First-principles data

MgPbO2, sheet, +2% biaxial strain in its plane | PET-OMat-S (machine-learned potential) | energy relative to the unstrained cell 9.074 meV/atom | mean in-plane stress, positive in tension 5.104 N/m
Zn$_2$SSe (P$\bar{4}$m2), (110) in-plane biaxial strain of +2.4% | revPBE+D3 | volume 21.0 Å³ per atom
Na$_4$BrCl$_3$ (Pm$\bar{3}$m), (001) in-plane biaxial strain of +1.5% | PBEsol | energy relative to the unstrained cell 1.256 meV/atom | mean in-plane stress, positive in tension 0.809 GPa
Ge3C (P63mc), +2.25% biaxial strain in the (0001) plane | GFN1-xTB (tight binding) | density of states within about 0.2 eV of the Fermi level 0.126 states/eV per atom | energy relative to the unstrained cell 9.588 meV/atom | mean in-plane stress, positive in tension 3.446 GPa
Nb$_8$Al$_2$C$_3$N$_3$ (P$\bar{3}$m1), [0001] axis strained uniaxially by +1.5% | MACE-MPA-0 (machine-learned potential) | energy relative to the unstrained cell 1.815 meV/atom | uniaxial stress, positive in tension 2.958 GPa
BaMnWHfO$_6$ (F$\bar{4}$3m) | PBEsol | formation energy -1.91 eV per atom
Sc2InN3 (Immm), +4.5% shear strain between [100] and [010] | PBEsol | lowest optical phonon at the zone centre (negative if imaginary) 132.8 cm⁻¹
HfMnSi$_2$ (Immm) | PBE | net magnetic moment 0.00 μB per atom
GeBi$_2$Te$_4$ (I$\bar{4}$m2) | PBEsol | volume 32.6 Å³ per atom [experiment: GeBi2Te4 (R-3m): volume 29.61 Å³/atom (diffraction)]
In$_2$AlN$_3$ (Imm2) | LAK | mean electron effective mass 0.16 electron masses
gamma-CuBr (F-43m) | GFN1-xTB (tight binding) (remark: without LO-TO splitting) | highest zone-center phonon frequency 169 cm⁻¹ [experiment: highest zone-centre phonon 135 cm⁻¹ (77 K, inelastic neutron scattering)]
Cs$_2$FBr (R$\bar{3}$m), constrained to the Cs$_2$FCl lattice | PET-MAD-S 1.6 (machine-learned potential) | lowest optical phonon at the zone centre (negative if imaginary) 58.98 cm⁻¹
Y$_2$Se$_3$ (Pnma), (001) in-plane biaxial strain of +1% | rev-vdW-DF2 | hole mass (harmonic mean over directions) 0.485 m_e | energy relative to the unstrained cell 1.788 meV/atom | mean in-plane stress, positive in tension 1.194 GPa
Cd$_2$SSe (R3m) | r²SCAN+D4 | mean electron effective mass 0.12 electron masses
CaTiO2S (P3m1), on the lattice of CaTiO2Se | HSE06 | calculated smallest direct gap 2.770 eV
tetragonal Ba2RuSnO6 (barium ruthenium tin oxide) (P4/mmm), +2% [100] uniaxial strain | PET-OMat-S (machine-learned potential) | volume 14.2 Å³ per atom